We ran MS-PBEl on barium on the strontium site in tetragonal SrRu2BGe2 [P4/mmm] (1-in-4 replacement) (remark: doubtful: it includes the strain energy of another functional's geometry) and found that its substitution energy is 0.3 eV. When cubic LiTaIrAl(110) surface [F-43m] (slab thickness = 10.8 Å) is calculated with hybrid DFT (HSE06), the calculated band gap is 0.0 eV. When tetragonal RuPt8(110) surface [I4/mmm] (slab thickness = 17.6 Å) is calculated with r²SCAN+SOC (remark: doubtful: it includes the strain energy of another functional's geometry), the surface energy is 1.9 J/m². When hexagonal elemental mercury (Hg) [P6_3/mmc] is calculated with DFT-PBEsol, the volume is 23 Å³ per atom. In experiments on Hg (P21/c), the volume is 45.13 Å³/atom (diffraction). We ran r²SCAN+rVV10 on monoclinic CoSeCl [C2/m] and found that its calculated band gap is 1.1 eV. We ran DFT-PBEsol on monoclinic Ti6CN2O3(100) surface [C2/m] (slab thickness = 12.8 Å) and found that its surface energy is 1.5 J/m². We ran DFT (r2SCAN) on monoclinic Cu2HgSiS3Se(010) surface [Cm] (slab thickness = 15.5 Å) and found that its surface energy is 0.5 J/m². We ran HSE12s on a neutral indium-on-lanthanum antisite defect in tetragonal LaAuIn5 [P4/mmm] (periodic cell with 28 atoms) and found that its density of states within about 0.4 eV of the Fermi level is 0.388 states/eV per atom. We ran HSEsol on Hf4TiSSe9 [Cm] and found that its calculated band gap is 0.8 eV. We ran rMS-RPBEl on orthorhombic Ca2MgS3(001) surface [Immm] (slab thickness = 11.6 Å) and found that its calculated band gap is 2.9 eV. When a (110) surface slab of Sr4RhAg2 (thickness: approx. 13 Å, indexing: ordered cell) is calculated with hybrid DFT (HSE06), the work function is 2.6 eV. We ran DFT-PBEsol on double perovskite Ca2CrSbO6(010) surface (slab thickness = 11.0 Å) and found that its work function is 4.5 eV.